Simulation summary

compound & space group & system & experiment & method & result \\
\hline
Hf4AsGaN2 & No. 187 & - & - & DFT (PBEsol) & density of states N(E) averaged over approximately EF ± 0.2 eV 0.323 states/eV per atom; isotropic shear modulus μ (Hill approximation) 108.0 GPa; Hill Young's modulus EH 269.1 GPa; C11 291.3 GPa; C12 103.0 GPa; C13 125.0 GPa \\
GeSbTe3 & No. 160 & - & - & r2SCAN meta-GGA & density of states N(E) averaged over approximately EF ± 0.2 eV 0.465 states/eV per atom \\
TiV2CN2 & No. 8 & - & - & rev-vdW-DF2 & density of states N(E) averaged over approximately EF ± 0.2 eV 0.723 states/eV per atom \\
Nb2SnS2Se4 & No. 156 & - & - & rVV10 & density of states N(E) averaged over approximately EF ± 0.2 eV 0.538 states/eV per atom; isotropic shear modulus μ (Hill approximation) 24.60 GPa; Hill Young's modulus EH 61.65 GPa; C11 120.9 GPa; C12 30.71 GPa; C13 16.56 GPa \\
Ca2AuAg & No. 123 & - & - & BLYP & density of states N(E) averaged over approximately EF ± 0.2 eV 0.758 states/eV per atom; Fermi velocity averaged over the Fermi surface 5.805 10⁵ m/s; isotropic shear modulus μ (Hill approximation) 22.71 GPa; Hill Young's modulus EH 58.36 GPa; C11 77.21 GPa; C12 25.18 GPa \\
Pt2CuGa & No. 225 & - & - & BEEF-vdW & density of states N(E) averaged over approximately EF ± 0.2 eV 0.479 states/eV per atom; Fermi velocity averaged over the Fermi surface 6.390 10⁵ m/s \\
Ce2NBi & No. 129 & - & - & HSE06 hybrid DFT & density of states N(E) averaged over approximately EF ± 0.2 eV 0.478 states/eV per atom; spin polarization near the Fermi level 88.69 %; maximum local spin moment 0.928 μB \\
BaFe2PAs & No. 107 & - & - & WC & density of states N(E) averaged over approximately EF ± 0.2 eV 0.592 states/eV per atom \\
Pt5Au & No. 123 & - & - & LDA+SOC & density of states N(E) averaged over approximately EF ± 0.2 eV 1.328 states/eV per atom \\
SrFeCoSi2 & No. 119 & +0.75% biaxial strain in the (001) plane & - & r2SCAN meta-GGA & density of states N(E) averaged over approximately EF ± 0.2 eV 0.552 states/eV per atom; strain energy Es 1.391 meV/atom; average in-plane stress (tensile positive) 1.803 GPa \\
Cu3PSe4 & No. 215 & - & - & DFT (PBEsol) & density of states N(E) averaged over approximately EF ± 0.2 eV 0.329 states/eV per atom; isotropic shear modulus μ (Hill approximation) 23.93 GPa; Hill Young's modulus EH 64.89 GPa; C11 94.34 GPa; C12 65.25 GPa; C44 33.41 GPa \\
AuNiIn & F-43m & on the lattice of AuAgIn & - & WC & density of states N(E) averaged over approximately EF ± 0.2 eV 0.830 states/eV per atom; Fermi velocity averaged over the Fermi surface 5.114 10⁵ m/s; maximum local spin moment 0.000 μB \\
CSi3Ge4 & No. 160 & - & - & MVS & density of states N(E) averaged over approximately EF ± 0.2 eV 0.035 states/eV per atom \\
CaZnSi & No. 194 & - & - & DFT (PBEsol) & density of states N(E) averaged over approximately EF ± 0.2 eV 0.242 states/eV per atom; polarization-averaged intraband plasma energy 1.829 eV; free-carrier plasma energy in the ab plane 1.982 eV; c-axis Drude plasma frequency 1.476 eV; directionally averaged resistivity–mean free path product 63.98 10⁻¹⁶ Ω m²; ρλ figure of merit for basal-plane transport 65.23 10⁻¹⁶ Ω m² \\
HfPd2Al & No. 194 & - & - & DFT-LDA & density of states N(E) averaged over approximately EF ± 0.2 eV 0.561 states/eV per atom \\
LaZn2Al2 & No. 123 & on the lattice of SrZn2Al2 & - & rSCAN & density of states N(E) averaged over approximately EF ± 0.2 eV 0.252 states/eV per atom \\
MnNi2Ga & P4/mmm & on the lattice of MnIr2Ga & unstrained MnNi2Ga (L2_1 austenite, Fm-3m): ordered moment = 3.84 μB (for Mn, neutron diffraction) & r2SCAN meta-GGA & density of states N(E) averaged over approximately EF ± 0.2 eV 0.647 states/eV per atom; Fermi velocity averaged over the Fermi surface 3.462 10⁵ m/s; spin polarization near the Fermi level -48.10 %; maximum local spin moment 4.034 μB \\
Ba2Cu2CoO2S2 & No. 139 & at 12 GPa & Ba2Cu2CoO2S2 (I4/mmm) at ambient pressure: ordered moment = 4.45 μB (for Co, powder neutron diffraction) & PBEsol+SOC & density of states N(E) averaged over approximately EF ± 0.2 eV 0.330 states/eV per atom; maximum local spin moment 1.470 μB; maximum magnitude of the site-projected orbital moment 0.058 μB \\
TaPt3 & No. 221 & - & - & r²SCAN+SOC & density of states N(E) averaged over approximately EF ± 0.2 eV 1.123 states/eV per atom \\
CaLaAuCu & Amm2 & - & - & DFT (PBEsol) & density of states N(E) averaged over approximately EF ± 0.2 eV 0.735 states/eV per atom; Fermi velocity averaged over the Fermi surface 3.921 10⁵ m/s; isotropic shear modulus μ (Hill approximation) 20.36 GPa; Hill Young's modulus EH 54.45 GPa; Hill-averaged Poisson ratio 0.337; longitudinal wave speed cL in a polycrystal 3.341 km/s \\
Ru3Si & No. 225 & - & - & DFT (PBEsol) & density of states N(E) averaged over approximately EF ± 0.2 eV 1.351 states/eV per atom; Fermi velocity averaged over the Fermi surface 2.433 10⁵ m/s; spin polarization near the Fermi level 7.49 %; maximum local spin moment 0.936 μB \\
MgZr3Pt2CuAl2 & No. 38 & - & - & HSEsol & density of states N(E) averaged over approximately EF ± 0.2 eV 0.257 states/eV per atom \\
TaRu5 & No. 123 & on the lattice of TaCu5 & - & WC & density of states N(E) averaged over approximately EF ± 0.2 eV 1.017 states/eV per atom \\
TaNbN & No. 157 & - & - & r²SCAN-L & density of states N(E) averaged over approximately EF ± 0.2 eV 0.371 states/eV per atom \\
Pd3CuSn2 & P4/mmm & - & - & LAK & density of states N(E) averaged over approximately EF ± 0.2 eV 0.435 states/eV per atom \\
BaSrCo2Ga2Sn4 & No. 38 & - & - & rMS-RPBEl & density of states N(E) averaged over approximately EF ± 0.2 eV 0.659 states/eV per atom \\
CaZn4 & No. 139 & - & - & r2SCAN meta-GGA & density of states N(E) averaged over approximately EF ± 0.2 eV 0.466 states/eV per atom; polarization-averaged intraband plasma energy 7.442 eV; free-carrier plasma energy in the ab plane 7.606 eV; c-axis Drude plasma frequency 7.102 eV; directionally averaged resistivity–mean free path product 8.557 10⁻¹⁶ Ω m²; ρλ figure of merit for basal-plane transport 7.872 10⁻¹⁶ Ω m² \\
ordered RuGa0.5Al0.5 & No. 225 & - & - & DFT (PBEsol) & density of states N(E) averaged over approximately EF ± 0.2 eV 0.823 states/eV per atom; Fermi velocity averaged over the Fermi surface 5.071 10⁵ m/s; polarization-averaged intraband plasma energy 7.137 eV; directionally averaged resistivity–mean free path product 5.981 10⁻¹⁶ Ω m² \\
PtNi2Pb & No. 119 & - & - & r2SCAN meta-GGA & density of states N(E) averaged over approximately EF ± 0.2 eV 0.772 states/eV per atom; Fermi velocity averaged over the Fermi surface 3.721 10⁵ m/s \\
NiCu3In2 & No. 164 & - & - & LDA (VWN) & density of states N(E) averaged over approximately EF ± 0.2 eV 0.307 states/eV per atom \\
TiTaNb & No. 107 & - & - & DFT (PBEsol) & density of states N(E) averaged over approximately EF ± 0.2 eV 1.792 states/eV per atom; Fermi velocity averaged over the Fermi surface 3.237 10⁵ m/s; polarization-averaged intraband plasma energy 6.239 eV; free-carrier plasma energy in the ab plane 6.736 eV; c-axis Drude plasma frequency 5.102 eV; directionally averaged resistivity–mean free path product 4.977 10⁻¹⁶ Ω m² \\
CaZrIr2Al & I-4m2 & - & - & r²SCAN+D3(BJ) & density of states N(E) averaged over approximately EF ± 0.2 eV 0.472 states/eV per atom; polarization-averaged intraband plasma energy 3.472 eV; free-carrier plasma energy in the ab plane 3.328 eV; c-axis Drude plasma frequency 3.744 eV; directionally averaged resistivity–mean free path product 18.84 10⁻¹⁶ Ω m²; ρλ figure of merit for basal-plane transport 21.44 10⁻¹⁶ Ω m² \\